{"formula": "B2GaNP4Sc2", "sg": "Imm2, #44", "xc": "PET-MAD-S 1.6 (machine-learned potential)", "E_form [eV per atom]": -0.67}
{"formula": "Al2C2Nb3W", "sg": "P3m1, #156", "xc": "HSE06", "c33 [GPa]": 318.9, "c44 [GPa]": 161.8, "Poisson's ratio νH in the Hill approximation": 0.233, "longitudinal sound speed in the polycrystalline material [km s⁻¹]": 6.819, "transverse sound velocity vt of the polycrystalline aggregate [km s⁻¹]": 4.021, "elastic-constant Debye temperature TD [K]": 549.8}
{"formula": "IrSiZr", "sg": "P21/m, #11", "xc": "PET-OMAD-S (machine-learned potential)", "E_form [eV per atom]": -1.14}
{"formula": "Ga2In2N5Sc", "sg": "R3m, #160", "xc": "PET-OMat-S (machine-learned potential)", "E_form [eV per atom]": -0.46}
{"formula": "Cs2I6Po", "sg": "Fm-3m, #225", "case": "(110)-plane biaxial strain: +4.5%, cell clamped out of plane", "xc": "r2SCAN", "mean clamped-ion dielectric constant": 3.972, "n∞ (orientational average)": 1.993}
{"formula": "Al3B3N3P2Sb", "sg": "P31m, #157", "case": "+1.5% biaxial strain parallel to (0001)", "xc": "r2SCAN", "calculated Eg (direct) [eV]": 0.804}
{"formula": "C18H12N4", "sg": "P-1", "xc": "r²SCAN+D3(BJ)", "a-axis lattice constant [Å]": 6.346, "lattice parameter b [Å]": 7.504, "unit-cell edge length c [Å]": 8.044, "density [g/cm3]": 1.320, "average nearest-neighbor distance [Å]": 1.141, "experiment": "a = 6.389, b = 7.608, c = 8.311 Å (single crystal, 295 K, single-crystal X-ray diffraction, on the paper's own axes)"}
{"formula": "BiInSb2Te6", "sg": "C2", "case": "C2 order with 58% unlike pairs", "xc": "PET-OMAD-S (machine-learned potential)", "E_form [eV per atom]": -0.11}
{"formula": "AlAu2Ga4InLa2", "sg": "Pmm2, #25", "xc": "r²SCAN+rVV10+SOC", "E_form [eV per atom]": -0.73}
{"formula": "O6PbSr2Zr", "sg": "Pmma, #51", "xc": "TPSSh", "remark": "doubtful: it includes the strain energy of another functional's geometry", "energy relative to the ordered C2/m structure [meV per atom]": 2.414}
{"formula": "CdS2Se3Zn4", "sg": "Imm2, #44", "xc": "Stillinger-Weber (force field)", "volume per atom [Å^3/atom]": 22.6}
{"formula": "BaO8Sc4Sr", "sg": "P-31m, #162", "case": "at the lattice parameters of BaSrAl4O8", "xc": "DD-r²SCANH", "calculated Eg (direct) [eV]": 7.191}